Simulation summary

DFT-LDA run on In4CdZnO8 (F-43m, cubic) finished: atomic volume = 13.1 A^3/atom
LAK run on AlGaIn3P5 (R3m, rhombohedral) finished: CBM effective mass = 0.17 m_e
PBE+U run on MoCrBiAgO8 (I-4, tetragonal) (remark: doubtful) finished: mh* (harmonic average over directions) = 6.384 m_e
HSE06@PBE run on AuRb (Pm-3m, cubic), (110) slab, 8.9 Å thick film finished: electron affinity χ = 2.70 eV
PBE+D3 run on AgNaO (I4/mmm, tetragonal), (110) slab, 6.6 Å thick film finished: calculated minimum vertical band gap = 1.639 eV
GGA-PBE run on AlGaInSb3 (P3m1, trigonal), (11-20) slab, 9.0 Å thick film finished: mean nearest-neighbour (NN) spacing = 2.713 Å, z_max − z_min of the slab's atomic positions = 7.750 Å, minimum distance between any two atoms = 2.675 Å
PET-OMAD-S (machine-learned potential) run on L11 PdPt (R-3m, rhombohedral), (11-20) slab, 8.2 Å thick film finished: γ_surf = 2.09 J/m2
GGA-PBEsol run on HfCo2Si2 (I4/mmm, tetragonal), (100) slab, 3.7 Å thick film finished: γ_surf = 2.62 J/m2
r²SCAN+rVV10 run on MgZnSnGeO6 (R3), In substituting for Zn, 1 in 4 finished: energy of substitution = 1.59 eV
GGA-PBEsol run on NiPdGe2 (Pmn2_1, orthorhombic) finished: formation energy from the elements = -0.40 eV per atom
GGA-PBEsol run on YAlGe (Cmcm), (010) surface, 10.3 Å film finished: γ_surf = 1.42 J/m2
GGA-PBEsol run on TaNbO5 (P21/m), (010) surface, 9.6 Å film finished: electron affinity χ = 4.12 eV
GGA-PBEsol run on TiMoC (P3m1), neutral Ti interstitial, 27-atom cell finished: largest atomic shift in the host crystal = 0.226 Å
SevenNet-0 (machine-learned potential) run on CoRhAl (P3m1), (11-20) surface, 6.7 Å film finished: γ_surf = 1.64 J/m2
GGA-PBE run on CaMg3Te8 (R-3) (remark: doubtful: it includes the strain energy of another functional's geometry) finished: E_mix (ref. MgTe2 and CaTe2, both Pa-3) = 7.225 meV atom⁻¹
GGA-PBE run on thortveitite (Sc2Si2O7), (110) slab, 10.2 Å thick film finished: electron affinity χ = 2.97 eV
BLYP run on cubic SrTiO3 (Pm-3m), La substituting for Sr, 1 in 8 finished: calculated width of the largest electronic gap close to EF = 2.118 eV, calculated energy of the lowest unoccupied state relative to the highest occupied state = 0.000 eV; vs experiment: undoped SrTiO3 (Pm-3m): band gap = 3.2 eV (powder, photoelectrochemical photocurrent spectrum)
GGA-PBEsol run on IrTiSi2 (Pmn2_1, orthorhombic) finished: atomic volume = 13.9 A^3/atom
rSCAN run on half-Heusler NiHfSi, (110) slab, 10.1 Å thick film (remark: doubtful: it includes the strain energy of another functional's geometry) finished: γ_surf = 2.53 J/m2
GGA-PBE run on PdNiSi2 (P21) (remark: doubtful: it includes the strain energy of another functional's geometry) finished: formation energy from the elements = -0.28 eV per atom
HSE06@PBE run on Al4As2PSb (Pm, monoclinic) finished: calculated width of the largest electronic gap close to EF = 1.341 eV, calculated energy of the lowest unoccupied state relative to the highest occupied state = 1.341 eV
r²SCAN+D3(BJ) run on TaCl2I2 (Immm, orthorhombic) finished: lattice constant a = 7.511 Å, lattice parameter b = 8.206 Å, lattice parameter c = 9.848 Å; vs experiment: a = 7.485 Å (single crystal, 295 K, single-crystal X-ray diffraction, on the paper's own axes)
vdW-DF2 run on In4CuAg (I422, tetragonal), (100) slab, 6.9 Å thick film finished: work function φ = 4.02 eV
PET-MAD-S 1.6+D3(BJ) (machine-learned potential) run on Sb6SSe4Te4 (Cm, monoclinic), neutral V_Se center (3-fold site), 30-site supercell, all Δμ = 0 relative to the elemental phases finished: formation energy E_f = 1.66 eV